compound, symmetry, system, experimental value, functional, remark, result
In2PSb, R3m, -, -, SevenNet-l3i5 (machine-learned potential), -, E_form -0.1 eV per atom
ZrHfCa₂S₆, #146, "substitutional phosphorus impurity at the sulfur site (site 2 of 2), 1 in 18", -, DFT (PBE), -, a-axis lattice constant 6.809 Å; unit-cell edge length c 17.96 Å; average of the 4 shortest interatomic distances from the doping site 2.837 Å; relative change in volume per atom 0.621 %
ordered ZnS₀.₅Se₀.₅, #156, "substitutional indium impurity at the zinc site (next to 1 S and 3 Se), 1 in 18", -, hybrid DFT (HSE06), -, largest atomic spin magnetic moment 0.149 μB
LuThAl6, P-6m2, "(11-20) surface, 6.3 Å film", -, DFT (PBEsol), -, WF 3.9 eV
InGaSb2, P3m1, "(11-20) surface, 9.1 Å film", -, PBEsol+D3, -, conduction band minimum below the vacuum level 3.7 eV
Y2ScInN4, Cm, "(010) surface, 8.4 Å film", -, DFT (PBE), -, IP 3.4 eV
NbHf₆N₇, #166, -, -, DFT (PBE), -, a-axis lattice constant 3.198 Å; unit-cell edge length c 54.71 Å
TaSiC2, P3m1, "(11-20) surface, 4.8 Å film", -, DFT (PBE), -, WF 4.1 eV
ordered HfS₀.₅Se₁.₅, #164, "substitutional phosphorus impurity at the sulfur site, 1 in 6", -, r2SCAN+D3(BJ), -, a-axis lattice constant 7.404 Å; unit-cell edge length c 6.115 Å; average of the 3 shortest interatomic distances from the doping site 2.525 Å; relative change in volume per atom -0.941 %
Sn₄Au, #15, "substitutional antimony impurity at the tin site, 1 in 24", -, DFT (PBEsol), -, mean density of states in a window of roughly ±0.4 eV centred on E_F 0.417 states/eV per atom
CdZnTe2, R3m, "(11-20) surface, 9.0 Å film", -, PW91, -, IP 5.4 eV
TiNiGe, Pnma, -, "a = 6.244, b = 3.747, c = 7.147 Å (powder, experimental cell quoted from ICSD 53862, on the paper's own axes), density 7.11 g/cm³ (NiTiSi type, 293 K, X-ray density, X-ray diffraction)", DFT (PBEsol), -, a-axis lattice constant 6.176 Å; b-axis length 3.710 Å; unit-cell edge length c 7.074 Å; mass density 7.343 g/cm³; ⟨d_NN⟩ 2.425 Å; closest atom–atom distance 2.342 Å
scheelite-type calcium molybdate, #88, "(001) facet, 11.6 Å film", -, MS2, -, IP 7.6 eV
Ga₂AlIn₉Se₁₂, #157, -, -, MACE-MPA-0+D3(BJ) (machine-learned potential), -, atomic volume 29 Å³/atom
Pb₂Sn₂SSe₂Te, #47, -, -, DFT (PBE), -, E_form -0.4 eV per atom
B20 CoGe, P213, "(001) surface, 9.2 Å film", -, DFT (PBEsol), -, WF 4.6 eV
SnGeSeTe, #160, "(112̄0) facet, 6.4 Å film", -, MACE-MPA-0 (machine-learned potential), -, surface energy γ 0.3 J/m^2
ordered AlAs₀.₅Sb₀.₅, #160, "neutral missing antimony atom, 28-atom cell", -, DFT (PBE), "doubtful: the moment doesn't fit the electron count, so bands are partly filled on this k-mesh", total spin magnetic moment of the cell 0.852 μB; largest atomic spin magnetic moment 0.043 μB
ZnCa₂GeSi₂, #25, "substitutional aluminum impurity at the zinc site, 1 in 4", -, DFT (PBE), -, mean density of states in a window of roughly ±0.4 eV centred on E_F 0.366 states/eV per atom
TaNbC, C2/m, "P substituting for C, under +1.5% of biaxial strain in the (11-20) plane, 1 in 8", -, DFT (PBE), doubtful, substitution energy 1.4 eV
Al₅InAs₆, #156, "neutral missing aluminum atom (site 3 of 5), 48-atom cell, from the pure elements", -, DFT-LDA, -, ΔE_f 4.0 eV
ZnHgCd₂Se₄, #1, -, -, hybrid DFT (HSE06), -, calculated maximum gap around the Fermi energy 1.034 eV; calculated occupied-unoccupied gap 1.034 eV
ordered Ga₀.₈Al₀.₂As, #8, "(010) facet, 6.0 Å film", "Ga0.8Al0.2As (alloy, F-43m): band gap 1.7 eV (film, host layers of quantum well solar cell)", DFT (r2SCAN), -, calculated VBM–CBM gap 0.4 eV
ordered Ca₀.₂₅Sr₀.₇₅, -, "film with its surfaces parallel to the (111) planes, about 14 Å thick, with Y for the outermost Ca", -, RPBE, -, WF 2.6 eV
LiAsSe2, C2/m, "(110) surface, 5.4 Å film", -, DFT (PBEsol), -, IP 5.2 eV
orthorhombic SnPd, -, -, volume 18.74 Å³/atom (diffraction), PET-MAD-S 1.6 (machine-learned potential), -, atomic volume 20 Å³/atom
In₂Cu₃ScO₆, #12, -, -, DFT (PBEsol), doubtful, low-frequency dielectric constant 11
TiTaSi₂, -, "film with its surfaces parallel to the (010) planes, about 10 Å thick (on the ordered crystal's own axes)", -, hybrid DFT (HSE06), doubtful: this k-mesh is coarse for a metal, WF 4.1 eV
NiCoAs₂, #164, "(112̄0) facet, 5.4 Å film", -, DFT (r2SCAN), -, mean density of states in a window of roughly ±0.2 eV centred on E_F 0.715 states/eV per atom
ordered Hf₀.₂Ti₀.₈N, #12, "neutral missing titanium atom (site 1 of 2), 30-atom cell", -, DFT (PBE), -, average nearest-neighbor outward relaxation at the defect site 0.077 Å; max. displacement of host atoms 0.143 Å
Hf₂SSeTe₂, #8, "substitutional phosphorus impurity at the sulfur site (site 2 of 2), 1 in 4", -, MACE-MPA-0 (machine-learned potential), doubtful: it includes the strain energy of another functional's geometry, substitution energy 1.7 eV
ordered InP₀.₅As₀.₅, #8, -, -, DFT (PBE), -, atomic volume 28 Å³/atom